Calculated properties

WC gives a two-dimensional crystal of ordered Mg0.5Cd0.5Br2 a theoretical minimum direct band gap of 3.490 eV. When SiC (3C, F-43m) is measured, the smallest direct gap is 6.0 eV (298 K). PBE0@PBE predicts that 4H-SiC has a theoretical minimum direct band gap of 5.076 eV. As measured, SiO2 (P42/mnm) at ambient pressure has an optical gap of 8.75 eV (single crystal, 290 K, optical absorption threshold). DFT (PBE) gives β-cristobalite SiO2 (I-42d) (at a pressure of 7.5 GPa) a theoretical minimum direct band gap of 6.466 eV. DFT (PBE) predicts that Mg2Cd2SeTe3 (Amm2) (-1% [001] uniaxial strain) has a theoretical minimum direct band gap of 1.133 eV. MS2 gives HfSnO4 (R-3m) (at a pressure of 2.5 GPa) a theoretical minimum direct band gap of 3.165 eV. r²SCAN+rVV10 gives InSc3O6 (Cm) ((010) in-plane biaxial strain of +3.6%) a theoretical minimum direct band gap of 3.792 eV. Experimentally, AgCl (Fm-3m) has a smallest direct gap of 5.1 eV (roughly, at an unstated temperature, from the absorption edge). HSE06+D3(BJ) gives AgCl (P63/mmc) a theoretical minimum direct band gap of 2.873 eV. GW (G₀W₀@PBE) gives ordered Sn0.5Si0.5O2 (Cmmm) (+1.6% [100] uniaxial strain) a theoretical minimum direct band gap of 3.969 eV. HSE06@PBE predicts that ZnHgS2 (P3m1) has a theoretical minimum direct band gap of 1.447 eV. r2SCAN meta-GGA predicts that berthierite (FeSb2S4) (at a pressure of 8 GPa) has a theoretical minimum direct band gap of 0.717 eV. HSE06@PBE gives W2MoS3Se3 (Cm) a theoretical minimum direct band gap of 2.135 eV. In the lab, GaP (F-43m) shows a smallest direct gap of 2.76 eV (300 K). DFT (PBEsol) predicts that zinc blende GaP (F-43m) has a theoretical minimum direct band gap of 1.819 eV. GW (G₀W₀@PBE) predicts that ordered Sc0.5Al0.5N (P-6m2) has a theoretical minimum direct band gap of 3.003 eV. DFT-LDA predicts that ordered Cs0.5Na0.5Cl (R-3m) ((0001) in-plane biaxial strain of +3%) has a theoretical minimum direct band gap of 4.419 eV. HSE06@PBE predicts that WMo3S7Se (P3m1) (-4.5% uniaxial strain along [1-100]) has a theoretical minimum direct band gap of 1.965 eV. Experimentally, WSe2 (2H, P63/mmc) has a smallest direct gap of 1.71 eV (77 K, A exciton transition energy, exciton binding not added). rVV10 predicts that 3R-WSe2 has a theoretical minimum direct band gap of 1.503 eV. DFT (PBEsol) predicts that ordered Ge1.5Si1.5N4 (P-6) ((0001) in-plane biaxial strain of +2%, no out-of-plane cell relaxation) has a theoretical minimum direct band gap of 2.686 eV. r2SCAN meta-GGA gives Cu2GaAlO4 (P2/m) a theoretical minimum direct band gap of 1.629 eV. DFT (PBE) predicts that Sc2GeSiO7 (Cm) has a theoretical minimum direct band gap of 4.544 eV. HSE06 hybrid DFT gives GeSc2Se2Te2 (I-4m2) ((001) in-plane biaxial strain of +1.6%) (remark: doubtful: the step to a band edge, which was taken from another method's bands, may not hold here) a theoretical minimum direct band gap of 0.994 eV. HSE06@PBE gives CaSrZr2O6 (P4/mmm) a theoretical minimum direct band gap of 5.621 eV. HSE06 hybrid DFT gives Na3ScI6 (Fm-3m) (at a pressure of 1.5 GPa) a theoretical minimum direct band gap of 3.242 eV. HSE06 hybrid DFT predicts that Ba2TiSnO6 (P4/mmm) has a theoretical minimum direct band gap of 4.477 eV. Experiment gives unstrained TiO2 (anatase, I41/amd) a smallest direct gap of 3.98 eV (experiment quoted from earlier work). DFT (PBEsol) predicts that TiO2 (P3221) ((0001) in-plane biaxial strain of +1.6%) has a theoretical minimum direct band gap of 3.380 eV. optB86b-vdW gives a two-dimensional crystal of HfZrS2Se2 (biaxially strained in plane by -1%) a theoretical minimum direct band gap of 0.614 eV. Measurements on CaF2 (Fm-3m) find a smallest direct gap of 12.1 eV (far-UV reflectance). HSE03 gives CaF2 (Fm-3m) a theoretical minimum direct band gap of 9.504 eV. RPBE gives ordered Ge0.25Si0.75O2 (C2) a theoretical minimum direct band gap of 4.483 eV. HSE06 hybrid DFT predicts that OsTeSe (Pmn21) (on the lattice of FeTeSe) has a theoretical minimum direct band gap of 1.825 eV. DFT (PBE) predicts that AlB5N6 (R3) (at 2 GPa) has a theoretical minimum direct band gap of 5.713 eV. Measurements on ZrO2 (monoclinic, P21/c) find a smallest direct gap of 5.3 eV (electron energy loss spectroscopy). AM05+SOC gives cubic ZrO2 (Fm-3m) a theoretical minimum direct band gap of 3.790 eV. PBE+D3(BJ) predicts that ordered WSe1.75Te0.25 (Cm) ((100) in-plane biaxial strain of -1.2%) has a theoretical minimum direct band gap of 1.051 eV. DFT-LDA predicts that SrSc2TiO6 (P4/mmm) has a theoretical minimum direct band gap of 0.212 eV.